Computed values

Crystal & Method & Volume [Å³ per atom] & measured \\
\hline
alpha-Sr & PBE & 54.7 & volume 56.32 Å³/atom (diffraction) \\